MnPd (P4/mmm) / DFT (PBEsol) (remark: not the ground state) / a-axis lattice constant: 2.910 Å / density ρ: 9.308 g cm⁻³ / average distance from each atom to its closest neighbor: 2.669 Å / shortest Pd–neighbor distance in the first coordination shell: 2.669 Å / maximum first-shell bond length around palladium: 2.910 Å; vs experiment: a = 2.877, c = 3.585 Å (diffraction)
AgTlVF6 (F-43m) / DFT (r2SCAN) / a-axis lattice constant: 8.510 Å / density ρ: 5.143 g cm⁻³ / average distance from each atom to its closest neighbor: 2.046 Å
CrPd3 (#139), at a pressure of 10 GPa / DFT (r2SCAN) / a-axis lattice constant: 3.853 Å / c: 15.18 Å / density ρ: 10.94 g cm⁻³ / average distance from each atom to its closest neighbor: 2.698 Å / shortest Cr–neighbor distance in the first coordination shell: 2.698 Å / maximum first-shell bond length around chromium: 2.724 Å
Cl2PtS (#2), +1.2% isotropic strain within the (100) plane / r²SCAN+rVV10 / a-axis lattice constant: 3.966 Å / unit-cell edge length b: 6.588 Å / c: 7.580 Å / density ρ: 5.405 g cm⁻³ / average distance from each atom to its closest neighbor: 2.197 Å / shortest Cl–neighbor distance in the first coordination shell: 2.079 Å
Cl5Cs2Tl (#107) / hybrid DFT (HSE06) / a-axis lattice constant: 7.911 Å / c: 9.874 Å / density ρ: 3.479 g cm⁻³ / average distance from each atom to its closest neighbor: 2.803 Å
eitelite C2MgNa2O6 / DFT (r2SCAN) / a-axis lattice constant: 4.925 Å / c: 16.18 Å / density ρ: 2.790 g cm⁻³ / average distance from each atom to its closest neighbor: 1.549 Å; vs experiment: a = 4.938, c = 16.388 Å (298 K, synchrotron powder XRD), density 2.729 g/cm³ (288 K)
C2F6Hg2O6S2 (#2), at a pressure of 3 GPa / r²SCAN+D3(BJ) / a-axis lattice constant: 4.826 Å / unit-cell edge length b: 5.199 Å / c: 9.214 Å / density ρ: 5.089 g cm⁻³ / average distance from each atom to its closest neighbor: 1.479 Å / shortest F–neighbor distance in the first coordination shell: 1.323 Å
GaBiS (C2/m), +0.5% biaxial strain in the (100) plane / HSE06+D3 / a-axis lattice constant: 12.23 Å / unit-cell edge length b: 3.902 Å / c: 7.562 Å / density ρ: 6.147 g cm⁻³ / average distance from each atom to its closest neighbor: 2.468 Å / shortest Bi–neighbor distance in the first coordination shell: 2.691 Å
MnFeNi6 (P4/mmm), at 2 GPa / DFT (PBEsol) / a-axis lattice constant: 3.486 Å / c: 13.98 Å / density ρ: 9.049 g cm⁻³ / average distance from each atom to its closest neighbor: 2.454 Å / shortest Ni–neighbor distance in the first coordination shell: 2.442 Å / maximum first-shell bond length around nickel: 2.495 Å
Be4Se5TeZn2 (#156), +0.5% isotropic strain within the (0001) plane / hybrid DFT (HSE06) / a-axis lattice constant: 3.835 Å / c: 18.89 Å / density ρ: 4.755 g cm⁻³ / average distance from each atom to its closest neighbor: 2.288 Å / shortest Te–neighbor distance in the first coordination shell: 2.388 Å / maximum first-shell bond length around tellurium: 2.630 Å
Mg5ZnSe3Te3 (P3m1), +0.75% biaxial strain in the (11-20) plane / hybrid DFT (HSE06) / a-axis lattice constant: 4.371 Å / c: 21.43 Å / density ρ: 3.804 g cm⁻³ / average distance from each atom to its closest neighbor: 2.610 Å / shortest Zn–neighbor distance in the first coordination shell: 2.483 Å / maximum first-shell bond length around zinc: 2.682 Å
Al11Cr4 (#2), +2.4% [100] uniaxial strain / DFT (PBEsol) / a-axis lattice constant: 5.159 Å / unit-cell edge length b: 5.101 Å / c: 8.826 Å / density ρ: 3.823 g cm⁻³ / average distance from each atom to its closest neighbor: 2.507 Å / shortest Al–neighbor distance in the first coordination shell: 2.457 Å
Cl6KLiMn (#149) / DFT (r2SCAN) / a-axis lattice constant: 6.300 Å / density ρ: 2.208 g cm⁻³ / average distance from each atom to its closest neighbor: 2.403 Å
AuCCoLa2 (#123) / DFT (r2SCAN) / a-axis lattice constant: 5.370 Å / c: 3.631 Å / density ρ: 8.655 g cm⁻³ / average distance from each atom to its closest neighbor: 2.448 Å
As3GaIn2 (#12), at a pressure of 2 GPa / DFT (PBEsol) / a-axis lattice constant: 5.627 Å / unit-cell edge length b: 5.493 Å / c: 16.38 Å / density ρ: 6.874 g cm⁻³ / average distance from each atom to its closest neighbor: 2.642 Å / shortest In–neighbor distance in the first coordination shell: 2.738 Å
MnSb2Sr (#129), -0.75% isotropic strain within the (001) plane / DFT (r2SCAN) / a-axis lattice constant: 4.373 Å / c: 11.76 Å / density ρ: 5.703 g cm⁻³ / average distance from each atom to its closest neighbor: 3.007 Å / shortest Sr–neighbor distance in the first coordination shell: 3.428 Å / maximum first-shell bond length around strontium: 3.908 Å